With SCAN+rVV10, we obtain for Li4RaSb2 (R-3m) an average volume per atom of 25.4 Å³ per atom.

With HISS, we obtain for HgLaSiZn$_2$ (#107) a computed VBM–CBM gap of 0.00 eV.

With HSE06, we obtain for InNi$_6$Sn (#187) an electronic density of states near the Fermi level (within about 0.2 eV) of 0.379 states/eV per atom.

Calculations on InRh$_2$Ru (#225) with MACE-MPA-0 (machine-learned potential) yield a softest optical mode frequency at q = 0 (negative if unstable) of 68.52 cm-1.

With GFN1-xTB (tight binding), we obtain for InB4N5 (Imm2) (remark: doubtful: it relaxed to a cell whose proportions differ from the given one's by over 8%; without LO-TO splitting) a top zone-centre optical mode of 1034 cm-1.

With PBEsol, we obtain for Cd$_2$CoO$_3$ (#9) (remark: not the ground state) a magnetization M of 0.52 Bohr magnetons per atom.

Calculations on GePt$_2$Si$_3$ (#6) with r²SCAN yield an electronic density of states near the Fermi level (within about 0.4 eV) of 0.321 states/eV per atom, a highest zone-center phonon frequency of the computed cell of 430.9 cm-1 and an alloy formation enthalpy from the Pnnm parent compounds PtGe$_2$ and PtSi$_2$ of 0.442 meV atom⁻¹.

As measured, unstrained MnPt (P4/mmm) has an ordered moment of 4.3 μB (for Mn, atomically ordered). With WC, we obtain for MnPt (#123) (under biaxial strain of +2.25% in the (110) plane, other dimensions fixed) an electronic density of states near the Fermi level (within about 0.4 eV) of 0.478 states/eV per atom and a maximum local spin moment of 3.743 μB.

Calculations on Ga$_2$In$_2$N$_3$Sb (#160) with PET-OMAD-S (machine-learned potential) yield a softest optical mode frequency at q = 0 (negative if unstable) of 42.89 cm-1.

Calculations on Nb$_5$Ta$_2$Ti (#139) with PET-OMat-S (machine-learned potential) yield a bulk elastic modulus of 164 GPa.

With PET-OMat-S (machine-learned potential), we obtain for Al$_3$As$_4$In (#121) a highest zone-center phonon frequency of the computed cell of 355.1 cm-1.

Experiment gives PbTiO3 (tetragonal perovskite, P4mm) a highest zone-centre phonon of 626.8 cm⁻¹ (ceramic, 300 K, unpolarised Raman). Calculations on lead titanate (PbTiO$_3$) (#12) with PBEsol (remark: without LO-TO splitting) yield a top zone-centre optical mode of 661 cm-1.

Calculations on PdRuZn$_2$ (#123) with r²SCAN yield a resistivity–mean free path product in the basal plane of 7.758 10⁻¹⁶ Ω m² and a (ρλ)_c of 8.022 10⁻¹⁶ Ω m².

With HSE06, we obtain for mercurous fluoride (HgF) (#139) a computed E$_g$ (direct) of 3.635 eV.

Calculations on Ga$_2$NbTi (#123) with PET-OMAD-S (machine-learned potential) yield an average volume per atom of 15.5 Å³ per atom.

Calculations on MgYZnGa (F-43m) with BEEF-vdW (remark: without LO-TO splitting) yield a top zone-centre optical mode of 207 cm-1.